{"compound": "N3Nb2Ti", "space_group": "No. 186", "method": "HSE06 hybrid DFT", "DOS near EF (about ±0.4 eV) [states/eV per atom]": 0.461}
{"compound": "CaCdCu4O6", "space_group": "Pmm2", "system": "+1.5% biaxial strain in the (100) plane", "method": "HSE06 hybrid DFT", "DOS near EF (about ±0.4 eV) [states/eV per atom]": 0.204, "strain energy per atom [meV atom⁻¹]": 1.908, "avg. in-plane stress (+ = tension) [GPa]": 1.678}
{"compound": "ordered Ba0.25Sr0.75Al2", "space_group": "No. 156", "system": "constrained to the BaCa3Al8 lattice", "method": "DFT-LDA", "DOS near EF (about ±0.4 eV) [states/eV per atom]": 0.495}
{"compound": "Cu2Ni", "space_group": "No. 164", "method": "HSE06 hybrid DFT", "DOS near EF (about ±0.4 eV) [states/eV per atom]": 0.389}
{"compound": "pyrochlore Lu2O7V2", "space_group": "No. 227", "system": "6 GPa", "method": "revTPSS", "DOS near EF (about ±0.4 eV) [states/eV per atom]": 0.302, "spin polarization near EF [%]": 99.18, "largest local spin magnetic moment μ_spin [μB]": 0.976, "expt.": "Lu2O7V2 (Fd-3m) at ambient pressure: ordered moment 0.95 μB (powder, for V, 5 K, SQUID saturation moment per V)"}
{"compound": "Ni3PbSn2", "space_group": "No. 155", "method": "HSE12", "DOS near EF (about ±0.4 eV) [states/eV per atom]": 0.360}
{"compound": "B4Co3CuPr2", "space_group": "No. 21", "method": "DFT (PBEsol)", "DOS near EF (about ±0.4 eV) [states/eV per atom]": 1.502, "spin polarization near EF [%]": 70.16, "largest local spin magnetic moment μ_spin [μB]": 1.853}
{"compound": "AsGa6N2P3", "space_group": "No. 156", "system": "+2% (0001) biaxial strain", "method": "HSE06 hybrid DFT", "DOS near EF (about ±0.4 eV) [states/eV per atom]": 0.033, "strain energy per atom [meV atom⁻¹]": 8.900, "avg. in-plane stress (+ = tension) [GPa]": 3.936}
{"compound": "Cr3IrPt2Zr6", "space_group": "No. 65", "method": "BLYP", "DOS near EF (about ±0.4 eV) [states/eV per atom]": 0.804, "spin polarization near EF [%]": -31.38, "largest local spin magnetic moment μ_spin [μB]": 0.907}
{"compound": "As4Ga2In5N3", "space_group": "No. 160", "method": "vdW-DF3-opt2", "DOS near EF (about ±0.4 eV) [states/eV per atom]": 0.152}
{"compound": "MnV4W", "space_group": "No. 119", "method": "PBEsol+SOC", "DOS near EF (about ±0.4 eV) [states/eV per atom]": 0.939, "largest local spin magnetic moment μ_spin [μB]": 2.631, "maximum absolute local orbital moment [μB]": 0.038}
{"compound": "Al2InY6Zn3", "space_group": "No. 71", "method": "r2SCAN meta-GGA", "DOS near EF (about ±0.4 eV) [states/eV per atom]": 0.557}